MnCoSi (space group I4mm), fixed MnCoGe cell
functional: PBEsol+SOC
calculated electronic band gap: 0.0 eV

Zr2IrRu3 (space group R-3m)
functional: GGA-PBEsol
calculated electronic band gap: 0.0 eV

Mg3La3NiPd2 (space group P-62m)
functional: HSE
calculated electronic band gap: 0.0 eV

HgGaSbSe (space group R3m), fixed HgGaSbTe cell
functional: r²SCAN50
calculated electronic band gap: 2.0 eV

Y2GeCl2 (space group R-3m)
functional: vdW-DF-C09
calculated electronic band gap: 0.0 eV

IrAgCu2Al4 (space group P3m1), uniaxial strain ε = +0.8% along [0001]
functional: r²SCAN
calculated electronic band gap: 0.0 eV

MoWAl2Co4 (space group Amm2)
functional: GGA-PBEsol
calculated electronic band gap: 0.0 eV

3R beta-CuCNS (space group R3m)
functional: HSEsol
calculated electronic band gap: 3.4 eV
lab value: band gap 3.6 eV (beta, hexagonal (rhombohedral), powder, UV-visible absorption)

CdSn2HgSe4 (space group P2/m)
functional: HSE
calculated electronic band gap: 0.0 eV

VNi3 (space group P6_3/mmc)
functional: HSE
calculated electronic band gap: 0.0 eV

Pb2ZnGe2O7 (space group P-42_1m)
functional: HSE
calculated electronic band gap: 3.5 eV

BaPb5 (space group P6/mmm), on the lattice of BaSn5
functional: HSE
calculated electronic band gap: 0.0 eV